First-principles data

| Crystal | Space group | Method | Result | lab value |
|---|---|---|---|---|
| Cu2ZnO2 | Pca2_1, no. 29 | DFT-r2SCAN | formation energy -0.9 eV per atom | - |
| Fe6Be7 | R-3m, no. 166 | DFT-r2SCAN | shear modulus 126 GPa; Young's modulus 293 GPa | - |
| Ti2Fe3Co4Si3 | P-3m1 | DFT-r2SCAN | formation energy -0.5 eV per atom | - |
| K2Pb2O3 | I2_13, no. 199 | r2SCAN+rVV10 | volume 21 Å³ per atom | volume 21.31 Å³/atom (diffraction) |